{"formula": "Sc4Si3", "sg": "I-43d", "xc": "r2SCAN", "magnetic moment [μB per atom]": 0.00}
{"formula": "(11-22) Ca6RhCu5As6 surface", "sg": "P-62m", "xc": "r2SCAN", "remark": "on the RhCu2As3 side of (11−22), C next to Ca and Rh, H to Rh", "barrier to splitting gaseous CH4 in r2SCAN [eV]": 0.21, "barrier to splitting adsorbed CH4 in r2SCAN [eV]": 0.41, "transition-state energy for splitting CH4 in r2SCAN [eV]": 0.21}
{"formula": "(100) La2ON surface", "sg": "I4_1/amd", "xc": "r2SCAN+rVV10", "surface energy [J/m²]": 0.98}
{"formula": "ZnGa2GeAsP3", "sg": "Cmc2_1", "xc": "r2SCAN", "volume [Å³ per atom]": 20.7}
{"formula": "Ru2PtGa3", "sg": "Cmmm", "xc": "r2SCAN", "magnetic moment [μB per atom]": 0.00}
{"formula": "AgTcO3", "sg": "F-43m", "xc": "r2SCAN", "density [g/cm³]": 6.42, "cohesive energy [eV/atom]": 4.63, "states at Fermi level [per eV per atom]": 0.212}
{"formula": "Li2H3IO6", "sg": "P21/m", "xc": "r2SCAN+rVV10", "volume [Å³ per atom]": 9.0}
{"formula": "Al2PI2Br", "sg": "I-42d", "xc": "HSE06", "theoretical least direct gap [eV]": 3.20}
{"formula": "(210) ZnGa2SnN4 surface", "sg": "Pc", "xc": "r2SCAN", "surface energy [J/m²]": 1.75}
{"formula": "aluminum phosphate (AlPO4)", "sg": "I4_1/a", "xc": "r2SCAN", "bulk modulus [GPa]": 62, "experimental value": "AlPO4 (berlinite, P3121): bulk modulus 36 GPa (single crystal, isothermal, pressure derivative assumed 4, static compression)"}
{"formula": "beryllium sulfide (BeS)", "sg": "Pc", "xc": "r2SCAN", "formation energy [eV per atom]": -1.14, "experimental value": "BeS (F-43m): formation enthalpy -55.8 kcal/mol, or -1.21 eV/atom (298 K)"}
{"formula": "P-copper tungsten sulfide", "xc": "r2SCAN", "energy above competing phases [meV/atom]": 10}
{"formula": "Mg3MoO4(SO4)2", "sg": "I4_1/amd", "xc": "r2SCAN", "theoretical band gap [eV]": 4.31}
{"formula": "CaYZnSbTe2", "sg": "R-3m", "xc": "r2SCAN", "density [g/cm³]": 5.09, "energy above competing phases [meV/atom]": 64, "cohesive energy [eV/atom]": 3.69}
{"formula": "strontium peroxide (SrO2)", "sg": "I4/mmm", "xc": "r2SCAN+U+rVV10", "formation energy [eV per atom]": -2.20, "experimental value": "formation enthalpy -633.5 kJ/mol (tetragonal, 298 K)"}
{"formula": "titanium disulfide (TiS2)", "sg": "C2/m", "xc": "r2SCAN+rVV10", "remark": "with most of the surface rearranged", "mean surface energy of the equilibrium shape [J/m²]": 0.45, "share of the equilibrium shape on its main form of face [%]": 51, "flatness of the equilibrium shape": 1.82}
{"formula": "Ba7Sr6Cd(O2)14", "sg": "P-1", "xc": "r2SCAN", "magnetic moment [μB per atom]": 0.00}
{"formula": "TiIr2", "sg": "Cmmm", "xc": "r2SCAN", "magnetic moment [μB per atom]": 0.00}
{"formula": "bismuth orthoborate (BiBO3)", "sg": "R-3c", "xc": "r2SCAN", "remark": "no self-trapped carrier was found", "hole self-trapping energy [eV]": 0.00}
{"formula": "CsCu7", "sg": "C2/m", "xc": "r2SCAN+rVV10", "density [g/cm³]": 5.11, "energy above competing phases [meV/atom]": 114, "cohesive energy [eV/atom]": 3.60, "states at Fermi level [per eV per atom]": 0.41}
{"formula": "diniobium carbide (Nb2C)", "sg": "P-3m1", "xc": "r2SCAN", "volume [Å³ per atom]": 14.1}
{"formula": "RhSn12Ge3O31Cl", "sg": "Fmm2", "xc": "HSE06", "formation energy [eV per atom]": -1.55}
{"formula": "MgZnSnO4", "sg": "P4122", "case": "(001) surface", "xc": "r2SCAN", "remark": "may be polar", "surface energy [J/m²]": 1.82}
{"formula": "(110) Ti3TaRu3Cu2 surface", "sg": "I4mm", "xc": "the study of adsorption in HSE06 (starting from r2SCAN's structures)", "adsorption energy of H by HSE06 [eV]": -1.19, "adsorption energy of CO by HSE06 [eV]": -2.13, "adsorption energy of H less that of CO by HSE06 [eV]": 0.94}
{"formula": "Cs3YI6", "sg": "P2_1/c", "xc": "an estimate of Ce³⁺'s light (PBEsol ΔSCF and a learned potential's force constants)", "estimated Stokes shift of Ce³⁺ [eV]": 0.14, "estimated width of each of Ce³⁺'s two emission bands at 300 K [meV]": 143}
{"formula": "trippkeite (copper(II) metaarsenite)", "xc": "r2SCAN+U+rVV10", "formation energy [eV per atom]": -1.20}
{"formula": "Ta5Ni21Pt5Te10", "sg": "I4", "xc": "r2SCAN", "shear modulus [GPa]": 43, "Young's modulus [GPa]": 108}
{"formula": "Cs9AsTe3", "sg": "Pm-3m", "xc": "HSE06", "theoretical band gap [eV]": 1.25}
{"formula": "Zr4Ni3Ge", "sg": "Pmm2", "xc": "PBEsol", "formation energy [eV per atom]": -0.56}
{"formula": "Al35CmN36", "sg": "P3m1", "xc": "r2SCAN", "bulk modulus [GPa]": 205}
{"formula": "(100) beta-selenium dioxide surface", "xc": "r2SCAN+rVV10", "remark": "may be polar", "surface energy [J/m²]": 1.48}
{"formula": "CuRu2O6", "sg": "P321", "xc": "r2SCAN", "shear modulus [GPa]": 106, "Young's modulus [GPa]": 277}